Simulation summary

compound	space group	system	method	remark	result	measured
MgCdHg2Se4	I-42m	-	WC	doubtful: it includes the strain energy of another functional's geometry	formation energy -0.55 eV/atom	-
Sc3Ni2Zn	P4/mmm	-2.4% biaxial strain in the (100) plane	HSE	-	computed band gap 0.00 eV	-
inverse perovskite Ca3SnO	-	-	r²SCAN	-	volume 22.4 Å³/atom	volume 22.59 Å³/atom (diffraction)
Fe2Zn2OTe3	C222	-	optB86b-vdW	-	density of states within about 0.4 eV of the Fermi level 0.727 states/eV per atom; largest spin moment on one atom 2.457 μB	-
Rh7Co	Fm-3m	-	GGA-PBEsol	not the ground state	lowest optical phonon at the zone centre (negative if imaginary) 116.7 cm⁻¹	-
Mg3ZnO4	C2/m	at 1.5 GPa	GGA-PBEsol	without LO-TO splitting	highest zone-center phonon frequency 556 cm-1	-
BaAg2SiSe4	I-42m	+1.5% biaxial strain in the (001) plane	GGA-PBEsol	-	volume 25.4 Å³/atom	-
CoPtF6	R-3	+1.6% biaxial strain in the (10-10) plane	SevenNet-l3i5 (machine-learned potential)	-	lowest optical phonon at the zone centre (negative if imaginary) 87.30 cm⁻¹	-
Au2AgZn	P4/mmm	-	GGA-PBEsol	-	volume 16.0 Å³/atom	-
Ti3S2Se4	P3m1	+1% biaxial strain in the (0001) plane	LDA (VWN)	-	density of states within about 0.2 eV of the Fermi level 0.296 states/eV per atom	-
CuAu-ordered GaAlN2	-	at 12 GPa	GGA-PBEsol	-	lowest optical phonon at the zone centre (negative if imaginary) 252.8 cm⁻¹; mean lattice thermal conductivity at 300 K 182.6 W/(m K); lattice thermal conductivity across the c axis at 300 K 199.4 W/(m K); mean lattice thermal conductivity at 300 K with a single isotope of each element 201.7 W/(m K)	-
CdRhNiIn	F-43m	-	r²SCAN	without LO-TO splitting	highest zone-center phonon frequency 189 cm-1	-
Rb3NbSeTe3	R3m	+2.4% biaxial strain in the (0001) plane	evGW0@r2SCAN	-	computed band gap 3.01 eV	-
CdZnHg2STe3	Amm2	-2.4% biaxial strain in the (001) plane, other dimensions held	PET-OMat-S (machine-learned potential)	-	energy relative to the unstrained cell 10.35 meV/atom; mean in-plane stress, positive in tension -2.272 GPa	-
Al3AsSb2	Imm2	-	MGGAC	-	mean electron effective mass 0.37 m_e	-
rock salt GaN	Fm-3m	-	WC	-	computed band gap 0.31 eV	GaN (P63mc): band gap 3.39 eV (300 K)
fcc Pt	-	-	AM05	-	computed band gap 0.00 eV	band gap 0 eV (a metal, no gap)
SbN2SeS	C2/m	-	DFT-LDA	-	formation energy -0.10 eV/atom	-
Mg2Pb3S4Se	R3m	-	r²SCAN	-	mean electron effective mass 0.65 m_e	-
NaHg2AlS4	I-42m	-	HSE	-	density 4.945 g/cm³; mean distance to the nearest neighbour 2.392 Å; lattice constant a 6.074 Å; lattice constant c 10.55 Å; mean distance from the Na site to its 4 nearest neighbours 2.720 Å	-
LaAgO3	Ama2	-	r²SCAN	-	static dielectric constant 14.3	-
SrCa2As2	P-3m1	-	GGA-PBEsol	-	elastic constant C13 28.72 GPa; elastic constant C33 44.24 GPa; elastic constant C44 32.44 GPa; Poisson's ratio (Hill average) 0.268; longitudinal speed of sound in a polycrystal 4.388 km/s; transverse speed of sound in a polycrystal 2.470 km/s	-
Cu3InAl2	P4/mmm	-	GGA-PBEsol	-	volume 14.2 Å³/atom	-
AgAuZnSiTe4	I-4	-	OFR2	-	formation energy -0.12 eV/atom	-
CsRb3Tl2In2Te4	Pm	-	PET-OMat-S (machine-learned potential)	-	formation energy -0.63 eV/atom	-
Ca2CdZn3Te6	P3m1	-	PET-OMat-S (machine-learned potential)	-	volume 35.1 Å³/atom	-
AgCu	R-3m	-	r²SCAN	-	formation energy 0.15 eV/atom	-
Pt2Se3Te	P3m1	at 2 GPa	optPBE-vdW	-	lowest optical phonon at the zone centre (negative if imaginary) 38.59 cm⁻¹	-
GdGa3O6	R3	-	GGA-PBEsol	doubtful	hole mass (harmonic mean over directions) 3.044 m_e	-
Cd2PbSe2S2	Fmm2	-	HISS+SOC	-	computed smallest direct gap 1.576 eV	-
TaMo3CN	Imm2	-	PET-OMAD-S (machine-learned potential)	without LO-TO splitting	highest zone-center phonon frequency 683 cm-1	-
Na3VS2Se2	Fmm2	-	GGA-PBEsol	-	hole mass (harmonic mean over directions) 0.558 m_e; shear modulus (Hill average) 9.02 GPa; Young's modulus (Hill average) 24.12 GPa; Poisson's ratio (Hill average) 0.337; longitudinal speed of sound in a polycrystal 3.425 km/s	-